- Se1 Te1 (C2), (100) face, 16.5 Å slab: DFT (PBEsol) calculated band-gap energy 0.54 eV; vs experimental value: bulk Se0.5Te0.5 (alloy, P3121): optical gap = 0.75 eV (approximate, nominal composition, optical absorption)
- Cl1 Cs1 I1 Rb1 (R3m), (11-20) face, 7.7 Å slab: HSE06 hybrid DFT calculated band-gap energy 4.27 eV
- ordered In0.5Al0.5N (P3m1), (11-20) face, 5.0 Å slab: DFT (PBE) calculated band-gap energy 0.67 eV; vs experimental value: In0.5Al0.5N (alloy, wurtzite, P63mc): optical gap = 2.56 eV (film, sputtered on sapphire, degenerate n-type 10^20-10^21 cm-3, Burstein-Moss shifted)
- GaAlO3 (R3m), sheet, 1 layer: DFT-LDA calculated band-gap energy 1.48 eV; vs experimental value: GaAlO3 (alloy, R-3c): band gap = 6.45 eV (film, XPS energy-loss onset)
- chalcopyrite CuInSe2 (I-42d), (110) face, 8.3 Å slab: HSE06+D3(BJ) (remark: doubtful: differences from other cells or methods may come from unequal k-meshes, smearings or other settings) calculated band-gap energy 1.49 eV; vs experimental value: bulk CuInSe2 (chalcopyrite, I-42d): band gap = 1.0 eV (298 K)
- Li1 Mg1 P1 (P-62m), (10-10) face, 17.0 Å slab: HSE06@PBE calculated band-gap energy 1.14 eV; vs experimental value: bulk Li1 Mg1 P1 (F-43m): optical gap = 2.43 eV (taken as a direct gap, at an unstated temperature)
- Ag2 In3 (P-3m1): r2SCAN meta-GGA calculated band-gap energy 0.00 eV
- Al2 Co1 Ni1 (Pmc21), (010) face, 14.8 Å slab: revPBE calculated band-gap energy 0.00 eV
- Ni6GeAl (P4/mmm): DFT (PBE) calculated band-gap energy 0.00 eV
- quartz (SiO2) (P3221), (0001) face, 9.1 Å slab: HSE06@PBE calculated band-gap energy 5.63 eV; vs experimental value: bulk SiO2 (quartz, P3121): band gap = 9.0 eV (approximate)
- Cd1 I2 (R3m): HSE06+D3(BJ) calculated band-gap energy 3.24 eV; vs experimental value: Cd1 I2 (phase not stated): band gap = 3.48 eV
- SrHfCd4Sb4 (P2/m): LAK calculated band-gap energy 0.00 eV
- Ba1 F2 I2 Sr1 (P21/m), (010) face, 9.1 Å slab: DFT-LDA calculated band-gap energy 4.01 eV
- Bi1 S3 Sb3 Se2 Te1 (Cm): HSE06@PBE calculated band-gap energy 0.41 eV
- As1 Ga1, (110) face, 16.3 Å slab: HSE06@PBE calculated band-gap energy 1.26 eV; vs experimental value: bulk As1 Ga1 (sphalerite, F-43m): band gap = 1.43 eV (at Γ)
- P2 Te3 (Pnma), (010) face, 5.8 Å slab: DFT (PBE) calculated band-gap energy 0.32 eV
- Mo1 S1 Se4 Te3 Ti2 W1 (Pm): PBE+D3(BJ) calculated band-gap energy 0.00 eV
- S1 Se1 Te2 Zn4 (Cm): HSE03 calculated band-gap energy 1.22 eV
- N1 Zr1 (P63/mmc): PW91 calculated band-gap energy 0.00 eV; vs experimental value: N1 Zr1 (NaCl type, Fm-3m): band gap = 0 eV (a metal, no gap)
- Pb3CdSeSTe2 (P1): DFT (PBEsol) calculated band-gap energy 0.45 eV
- Hf2 S6 Sn1 (C2/m): HSE06@PBE calculated band-gap energy 1.56 eV
- O5 Ta2 (Cmmm), (010) face, 19.5 Å slab: HSE06@PBE calculated band-gap energy 2.85 eV; vs experimental value: bulk O5 Ta2 (Amm2): band gap = 4.0 eV (powder, diffuse reflectance)
- ordered GaTe0.5Se0.5 (P3m1), 2D slab, number of layers: 1: DFT-LDA calculated band-gap energy 1.27 eV; vs experimental value: GaTe0.5Se0.5 (alloy, monoclinic, C2/m): band gap = 1.8 eV (nanostructure, photoluminescence)
- Ba4 Hf2 O1 S11 Zr2 (I4/mmm): HSE06@PBE calculated band-gap energy 1.64 eV
- Al1 As1 Bi1 In1 (R3m), (11-20) face, 20.1 Å slab: HSEsol calculated band-gap energy 0.59 eV
- alpha-SnS (Pnma): HSE06@PBE calculated band-gap energy 1.42 eV; vs experimental value: band gap = 1.08 eV (300 K, optical absorption)
- Al1 As1 W1 (I4mm), (110) face, 11.6 Å slab: DFT (PBE) calculated band-gap energy 0.00 eV
- wurtzite BeO (P63mc), (10-10) face, 9.3 Å slab: HSE06@PBE calculated band-gap energy 7.31 eV; vs experimental value: bulk BeO (P63mc): band gap = 10.4 eV
- ordered InSe0.5S0.5 (R3m), 2D slab, number of layers: 1: PBE0@PBE calculated band-gap energy 3.21 eV
- Bi1 Na6 Sb1 (P-6m2), (11-20) face, 13.4 Å slab: HSE06 hybrid DFT calculated band-gap energy 0.47 eV
- monoclinic InGaO3 (C2/m), (100) face, 6.4 Å slab: HSE06@PBE (remark: doubtful: the step to a band edge, which was taken from another method's bands, may not hold here) calculated band-gap energy 3.52 eV; vs experimental value: bulk InGaO3 (β-Ga2O3 type, C2/m): band gap = 3.3 eV (approximate)
- Cd2SSe (P63mc), (10-10) surface, 3.7 Å film: HSE06@PBE calculated band-gap energy 2.50 eV